DFT (PBE) gives a substitutional germanium impurity at the phosphorus site (next to 3 Ga and 1 In) in AsGa₂InP₂ (space group P3m1, trigonal) (1-in-8 replacement) (remark: doubtful: it includes the strain energy of another functional's geometry) a substitution energy E_sub of 1.27 eV. PET-OMat-S (machine-learned potential) predicts that the (110) face of calcium gallium carbide CaGa₂C₂ (space group P2/m, monoclinic) (10.2 Å thick) has a surface energy σ of -0.12 J/m^2. DFT (PBE) predicts that a neutral aluminum vacancy (10-fold site) in La₃Al₁₁ intermetallic (space group C2/m, monoclinic) (28-atom supercell, La-rich conditions) (remark: doubtful: it includes the strain energy of another functional's geometry) has a defect formation energy of 0.49 eV. vdW-DF-C09 predicts that a (100) film of PdNi (about 13 Å thick ({111} on the underlying cubic axes), with Cu for the outermost Pd) has an average DOS within approximately ±0.2 eV of the Fermi level of 1.466 states/eV per atom, a spin polarisation near the Fermi level of -74.72 % and a largest local spin magnetic moment μ_spin of 0.778 μ_B. DFT-LDA gives the (112̄0) face of In₂CuIrSn₂ intermetallic (space group R3̄m, rhombohedral) (4.5 Å thick) a calculated band gap of 0.00 eV. DFT (r2SCAN) predicts that a neutral phosphorus vacancy (site 2 of 4) in Hf₃P₈Si₃ (space group Imm2, orthorhombic) (relative to the pure elements, supercell of 28 atoms) (remark: doubtful: it includes the strain energy of another functional's geometry) has a defect formation energy of 2.02 eV. DFT-LDA gives 1T-TiSe2 (space group P-3m1) (remark: doubtful: it includes the strain energy of another functional's geometry) a ΔHf of -1.14 eV atom⁻¹. HSE06@PBE gives the (112̄0) face of Cl₂CsI (space group R3̄m, rhombohedral) (6.0 Å thick) a calculated band gap of 3.40 eV. DFT (PBEsol) gives LiSc intermetallic (space group P4/mmm, tetragonal) a ΔHf of 0.26 eV atom⁻¹. DFT (PBEsol) predicts that the (010) surface of NaCdSb (space group Pnma) (7.1 Å film) has an ionization energy of 4.15 eV. BLYP gives the (010) face of ferroelectric NNaO₂ (5.4 Å thick) an ionization energy of 6.00 eV. DFT (PBEsol) gives the (100) face of hafnium zirconium nitride HfZr₂N₃ (space group C2/m, monoclinic) (20.6 Å thick) (remark: doubtful: it includes the strain energy of another functional's geometry) a surface energy σ of 1.74 J/m^2. HSE06@PBE gives LaOS (space group Cmce, orthorhombic) a calculated minimum direct band gap of 3.115 eV. hybrid DFT (HSE06) predicts that the neutral oxygen interstitial in wurtzite AlP (space group P6₃mc, hexagonal) (48-atom supercell) has a calculated largest energy gap near the Fermi level of 2.497 eV and a calculated highest occupied to lowest unoccupied eigenvalue gap of 2.497 eV. In experiments on undoped AlP (F-43m), the band gap is 2.45 eV (300 K, indirect absorption edge). DFT (PBEsol) gives a substitutional chlorine impurity at the oxygen site (site 3 of 3) in titanium vanadium oxide TiV₃O₈ (space group Cmmm, orthorhombic) (1-in-16 replacement) a substitution energy E_sub of 2.36 eV. DFT (PBE) predicts that a neutral F vacancy (site 2 of 4) in Mg3CdF8 (space group Pmmm) (36-atom cell) (remark: doubtful: a missing or small moment may come from starting with too little spin, or none) has a net spin magnetization integrated over the cell of 0.000 μ_B and a largest local spin magnetic moment μ_spin of 0.000 μ_B.